DFT results

* L12 Ni3Mn (space group Pm-3m, cubic): r2SCAN volume 11 Å³/atom [observed: volume = 11.60 Å³/atom (diffraction)]
* IrZnGa (space group C2/c): r2SCAN+rVV10 volume 14 Å³/atom
* PdGa2Te4 (space group I4/m), no spin: r2SCAN+rVV10 volume 29 Å³/atom
* WZnO4 (space group P2/c, monoclinic): B3LYP volume 11 Å³/atom [observed: volume = 11.03 Å³/atom (diffraction)]
* VSI (space group C2/m): r2SCAN+rVV10 volume 25 Å³/atom
* SiP2N4S (space group P2_1, monoclinic): r2SCAN+rVV10 volume 13 Å³/atom
* Cr2Se3S (space group Pm): r2SCAN+rVV10 volume 20 Å³/atom
* Au2Mn2O5 (space group C2/m, monoclinic): r2SCAN+U volume 14 Å³/atom